Simulation summary

dizirconium silicide (Zr₂Si) (P31m, no. 157), aluminum on the silicon site (site 1 of 2), substituted fraction x = 1/9 by r²SCAN+SOC → density of electronic states g(E) within roughly 0.4 eV on either side of the Fermi level 0.806 states/eV per atom
ordered Hf₀.₇₅Zr₀.₂₅N (P-6m2, no. 187) by DFT-LDA → density of electronic states g(E) within roughly 0.4 eV on either side of the Fermi level 0.253 states/eV per atom
paramelaconite (Cu₄O₃) by r²SCAN+D3(BJ)-ATM → density of electronic states g(E) within roughly 0.4 eV on either side of the Fermi level 0.171 states/eV per atom, spin polarization near E_F -8.32 %, highest spin moment of any atom 0.624 Bohr magnetons [expt.: ordered moment 0.46 μB (for Cu, on Cu²⁺, the only magnetic site, by neutron diffraction, on a natural single crystal)]
Ca₂Zn₇In intermetallic (C222, no. 21) by DFT (PBEsol) → density of electronic states g(E) within roughly 0.4 eV on either side of the Fermi level 0.435 states/eV per atom
ordered Ta₀.₅Nb₀.₅W (Fm-3m, no. 225) by DFT (PBEsol) → density of electronic states g(E) within roughly 0.4 eV on either side of the Fermi level 0.721 states/eV per atom
Ca₂MgPd₃Sb₄ (calcium magnesium palladium antimonide) (P-4m2, no. 115) by r²SCAN+D3(BJ)+SOC → density of electronic states g(E) within roughly 0.4 eV on either side of the Fermi level 0.345 states/eV per atom
WMo₂SnS₈ (tungsten molybdenum tin sulfide) (P3m1, no. 156) by HSE06 hybrid DFT → density of electronic states g(E) within roughly 0.4 eV on either side of the Fermi level 0.019 states/eV per atom
La2Pd4GaAl3 (C222), neutral Al vacancy (4-fold site), 30-atom cell by HSE06 hybrid DFT → density of electronic states g(E) within roughly 0.4 eV on either side of the Fermi level 0.548 states/eV per atom
TiNb₃Mo₄ intermetallic (Pmmm, no. 47), tantalum on the niobium site (site 1 of 2), substituted fraction x = 1/12 by r2SCAN meta-GGA → density of electronic states g(E) within roughly 0.4 eV on either side of the Fermi level 0.940 states/eV per atom
Ta3Si5C8 (Pm), In substituting for Si (site 3 of 5), 1 in 10 by HSEsol → density of electronic states g(E) within roughly 0.4 eV on either side of the Fermi level 0.268 states/eV per atom
Ag₈SbAsP (C2, no. 5) by DFT-LDA → density of electronic states g(E) within roughly 0.4 eV on either side of the Fermi level 0.250 states/eV per atom
Sr₃Pd₇Si₂ (strontium palladium silicide) (C2/m, no. 12), neutral silicon vacancy defect, 36-site supercell by DFT (PBEsol) → density of electronic states g(E) within roughly 0.4 eV on either side of the Fermi level 0.370 states/eV per atom
Rh4PtAl5 (P4/mmm), neutral Rh vacancy (site 1 of 2), 40-atom cell by HSE12s → density of electronic states g(E) within roughly 0.4 eV on either side of the Fermi level 0.245 states/eV per atom
In₅Bi₂Te (indium bismuth telluride) (Fmm2, no. 42), neutral tellurium vacancy defect, 32-site supercell by HSE06 hybrid DFT → density of electronic states g(E) within roughly 0.4 eV on either side of the Fermi level 0.419 states/eV per atom
Bi₃Sc₆Te₂S (C2/m, no. 12) by vdW-DF-cx → density of electronic states g(E) within roughly 0.4 eV on either side of the Fermi level 0.551 states/eV per atom
MgPd2Zn (I4/mmm), neutral Pd-on-Zn antisite, 32-atom cell by HISS → density of electronic states g(E) within roughly 0.4 eV on either side of the Fermi level 0.188 states/eV per atom